DFT results

orthorhombic ScGa2InN4 [Pmm2] by PBEsol → volume 13.0 Å³ per atom
rhombohedral BaBi2O4 [R-3m] by HSE06+D3 → volume 20.6 Å³ per atom
orthorhombic Mg3YTe4 [Cmmm], (001) in-plane biaxial strain of +2% by PET-MAD-S 1.6 (machine-learned potential) → volume 28.4 Å³ per atom
Mn2V3GaS8 [R-3m] by r2SCAN (remark: not the ground state) → volume 19.0 Å³ per atom
trigonal BaRhO6I [P312] by r²SCAN+rVV10 → volume 15.1 Å³ per atom
orthorhombic Ag2Ga2Se3S [Fmm2] by r2SCAN → volume 21.3 Å³ per atom
tetragonal TaMn2Ga [P4/mmm] by PET-OMat-S (machine-learned potential) → volume 13.6 Å³ per atom
monoclinic C3H9ClSi [P2_1/m], P = 8 GPa by r²SCAN+D3(BJ) → volume 7.8 Å³ per atom [measured: C3H9ClSi (P21/m) at ambient pressure: volume = 11.72 Å³/atom (157 K, diffraction)]
NiPt [Pmma], at 9 GPa by CHGNet 0.3.0 (machine-learned potential) → volume 12.9 Å³ per atom
tetragonal Cs2InH5 [P4/mmm] by HSE06 → volume 22.3 Å³ per atom
CaCoNiSi2 [I-4m2] by optPBE-vdW → volume 15.4 Å³ per atom
beta-TaNO [P2_1/c], P = 15 GPa by PBEsol → volume 10.1 Å³ per atom [measured: TaNO (P21/c) at ambient pressure: volume = 10.76 Å³/atom (diffraction)]
tetragonal MnCoCdSi [P4mm], (100) in-plane biaxial strain of +3.6% by PET-OMat-S (machine-learned potential) → volume 14.2 Å³ per atom
orthorhombic Ca2SnO4 (calcium orthostannate) [Pbam] by r2SCAN → volume 13.1 Å³ per atom [measured: volume = 13.02 Å³/atom (diffraction)]
trigonal InTlF6 [P3] by PET-MAD-S 1.6 (machine-learned potential) (remark: doubtful: it relaxed to a cell whose proportions differ from the given one's by over 8%) → volume 15.0 Å³ per atom
orthorhombic MnRh5Ga6 [Immm] by r2SCAN → volume 13.3 Å³ per atom
Ta2N [P-31m], +1.2% uniaxial strain along [1-100] by optPBE-vdW → volume 13.7 Å³ per atom
orthorhombic Cu2GeS3 (copper germanium sulfide) [Imm2], P = 2.5 GPa by PBEsol → volume 17.6 Å³ per atom
tetragonal Sr2Zn3Ga4Pb [P-4m2], +1.6% [110] uniaxial strain by PET-MAD-S 1.6 (machine-learned potential) → volume 22.1 Å³ per atom
LaPtAl2 [Cmcm] by PBEsol → volume 21.2 Å³ per atom
rhombohedral MgCoNi3O8 [R-3m], (11-20) in-plane biaxial strain of -1.5% by r²SCAN+rVV10 → volume 9.6 Å³ per atom
Hf3Pt [Cmcm] by N12 → volume 20.0 Å³ per atom
triclinic TaCoIrAl5 [P1] by MACE-MPA-0 (machine-learned potential) (remark: doubtful: it relaxed to a cell whose proportions differ from the given one's by over 8%) → volume 14.5 Å³ per atom
tetragonal YbFe2Ge2 [I4/mmm], (110)-layered antiferromagnetic order by r2SCAN (remark: doubtful) → volume 16.8 Å³ per atom
tetragonal HfZr2Pt4Sb4 [I-42m] by PET-OMAD-S (machine-learned potential) → volume 22.7 Å³ per atom
orthorhombic SnPd4In [Cmmm] by r²SCAN+rVV10 → volume 16.4 Å³ per atom
zinc-blende gallium nitride [F-43m], -0.8% [110] uniaxial strain by GFN1-xTB (tight binding) → volume 12.9 Å³ per atom [measured: unstrained GaN (P63mc): volume = 11.52 Å³/atom (diffraction)]
rhombohedral Sr2CoGe [R3m] by HSE06 → volume 31.2 Å³ per atom
RuGaCl6 [R-3], -1.5% biaxial strain in the (0001) plane by r2SCAN → volume 20.4 Å³ per atom
SbTe [Fm-3m] by PBEsol → volume 30.1 Å³ per atom
monoclinic MgCd3Zn2Se6 [Cm], (001) in-plane biaxial strain of -0.5% by PBEsol → volume 25.8 Å³ per atom
tetragonal Ti2Fe2Rh2GaAl [P-4m2] by HSE03 → volume 13.0 Å³ per atom